Simulation summary

## MnP-type nickel monosilicide in No. 62, (001) facet, film thickness 11.2 Å
PBE results
workfunction: 4.4 eV
measured: NiSi (Pnma): work function = 4.84 eV

## Nb6AlSb in Pm-3, neutral Nb-on-Sb antisite, 32-atom cell, from the pure elements
PBE results
defect formation enthalpy ΔH_f: 0.7 eV

## NaLiTaNbO6 in No. 146
PBEsol results
bulk modulus: 117 GPa

## α-trisilicon tetranitride in No. 159, B on the Si site (B_Si) (site 2 of 2), 1/12 substitution
PBEsol results
calculated largest energy gap near the Fermi level: 4.494 eV
calculated gap between the highest occupied and lowest unoccupied levels: 0.000 eV
measured: undoped Si3N4 (P31c): optical gap = 5.6 eV (powder, diffuse reflectance edge)

## Ga6Te2SSe3, free-standing 2D crystal
r2SCAN results
remark: doubtful
electron affinity: 3.4 eV

## cooperite (platinum monosulfide)
PBEsol results
average volume per atom: 18 Å^3/atom
measured: volume = 18.36 Å³/atom (diffraction)

## Ga3AlAs4 in Cm, (010) surface, 6.1 Å film
PBE results
nearest-neighbor distance averaged over all atoms: 2.481 Å
height difference between the highest and lowest nuclei in the film: 4.561 Å
minimum atomic pair distance r_min: 2.458 Å

## SrMg in Cmmm
r2SCAN results
DOS near E_F (about ±0.4 eV): 0.853 states/eV per atom

## GeSi7 in No. 35, (010) facet, 14.2 Å slab, dangling bonds saturated with H
GLLB-SC results
calculated minimum vertical band gap: 1.148 eV

## NaAgO in No. 216, (110) facet, film thickness 3.9 Å
RPBE results
E_surf: 0.4 J m-2

## B2 TiZn in Pm-3m, (110) surface, 6.6 Å film
PBEsol results
nearest-neighbor distance averaged over all atoms: 2.658 Å
height difference between the highest and lowest nuclei in the film: 4.495 Å
minimum atomic pair distance r_min: 2.630 Å

## CaV2O6 (calcium metavanadate) in No. 12, (110) facet, film thickness 13.7 Å
PBEsol results
nearest-neighbor distance averaged over all atoms: 1.760 Å
height difference between the highest and lowest nuclei in the film: 12.86 Å
minimum atomic pair distance r_min: 1.630 Å

## AlCu in R-3m, (11-20) surface, 6.9 Å film
LDA results
remark: doubtful: it includes the strain energy of another functional's geometry
E_surf: 1.6 J m-2

## GeSi3O8 in No. 71, Bi on the Si site (Bi_Si) (site 1 of 2), 1/9 substitution
PBEsol+D3(BJ) results
remark: doubtful
total spin magnetic moment of the cell: 0.332 μB
largest local magnetic moment (spin contribution): 0.083 μB

## Ti2S3Se in No. 156, neutral S vacancy (V_S) (site 1 of 3), 24-atom supercell
PBE+D3(BJ) results
remark: doubtful
DOS near E_F (about ±0.4 eV): 0.464 states/eV per atom

## ScZnAlO4 in No. 160, neutral interstitial Zn (Zn_i), 28-atom supercell
r2SCAN results
calculated largest energy gap near the Fermi level: 2.333 eV
calculated gap between the highest occupied and lowest unoccupied levels: 1.520 eV

## Mg3Zn2O5 in C2/m, (100) surface, 17.3 Å film
LDA results
workfunction: 5.1 eV

## RhPd2 in No. 12, (100) facet, film thickness 6.7 Å
PBE results
E_surf: 1.8 J m-2

## Mg2CdZnS4 in No. 166, (11-20) facet, film thickness 9.2 Å
LAK results
calculated band-gap energy: 1.4 eV

## In3NAsSb in P3m1, Se substituting for As, 1 in 4
r2SCAN results
remark: doubtful
DOS near E_F (about ±0.4 eV): 0.191 states/eV per atom

## MnBi2Te4 in No. 166, free-standing 2D crystal, 2-layer
PBE+D3(BJ) results
ionization potential (IP): 4.6 eV

## Mo2S3Se in No. 31, free-standing 2D crystal, 1 layer thick
HSE06@PBE results
remark: doubtful
electron affinity: 3.8 eV

## Sr4Te3S in No. 221
r2SCAN0 results
remark: doubtful: it includes the strain energy of another functional's geometry
alloy formation enthalpy from the Fm-3m parent compounds SrTe and SrS: 72.32 meV/atom

## Mg2Pd3O8 in No. 186, Cu on the Pd site (Cu_Pd), 1/6 substitution
r2SCAN results
remark: doubtful: it includes the strain energy of another functional's geometry
substitution energy E_sub: 0.6 eV